First-principles data

S4Te2Zr3 in P3m1, No. 156 by vdW-DF3-opt2 => volume 25 Å³/atom
CdHOF in Pmn21 by PBEsol => volume 11 Å³/atom
C3Cd3Se in P-6m2, No. 187 by LDA => volume 15 Å³/atom
ordered W0.5Mo0.5Pt in Pmmm, No. 47 by PBEsol => volume 15 Å³/atom
InPdSr in P-6m2, No. 187 by SevenNet-l3i5 (machine-learned potential) (remark: doubtful: it relaxed to a cell whose proportions differ from the given one's by over 8%) => volume 27 Å³/atom
InO6ScZn3 in R3m, No. 160, under 8 GPa pressure by LDA => volume 12 Å³/atom
ferroelectric LiNbO3 in R3c, +1% biaxial strain in the (0001) plane by BLYP => volume 11 Å³/atom; vs observed: unstrained LiNbO3 (R3c): volume 10.62 Å³/atom (diffraction)
NbSi4VW2 in Pmm2, No. 25 by PBEsol (remark: doubtful: it relaxed to a cell whose proportions differ from the given one's by over 8%) => volume 14 Å³/atom
Co2InSc in Cmmm, No. 65 by PBEsol => volume 14 Å³/atom
gallium antimonide (GaSb) by HSE06 => volume 29 Å³/atom
La4P3Pt4Sb in Imm2, No. 44 by HSE06 => volume 22 Å³/atom
BiGaO3 in Cm, No. 8, biaxially strained by +2% in the (001) plane by AM05 => volume 13 Å³/atom
AuCuIn4 in P4/mmm, No. 123, biaxially strained by +1% in the (110) plane by r2SCAN => volume 22 Å³/atom
Ru3NiSi2 in P-4m2 by HSE06 => volume 14 Å³/atom
boron monoselenide (BSe) in P-3m1, No. 164 by LDA => volume 16 Å³/atom
AgBr4CoCu in I-4, No. 82 by r2SCAN => volume 28 Å³/atom
Cd3HgS4 in Amm2 by PET-OMat-S (machine-learned potential) => volume 26 Å³/atom
AgZnPO4 in I-4, -1.6% biaxial strain in the (001) plane by PBEsol+U => volume 14 Å³/atom; vs observed: unstrained AgZnPO4 (P21/c): volume 14.08 Å³/atom (296 K, diffraction)
ordered Ge0.25Si0.75 in P2/m, No. 10 by Tersoff (force field) => volume 21 Å³/atom
VWIr2 in Cmmm by HISS+SOC => volume 14 Å³/atom
W2SeS2Te in P1 by r2SCAN+D3(BJ) => volume 21 Å³/atom
B2MgRh2 in I4/mmm, No. 139 by TM => volume 12 Å³/atom
TiNbMo3 in R3m by LAK => volume 17 Å³/atom
BaCaFe in P2_1/m, No. 11 by r2SCAN => volume 38 Å³/atom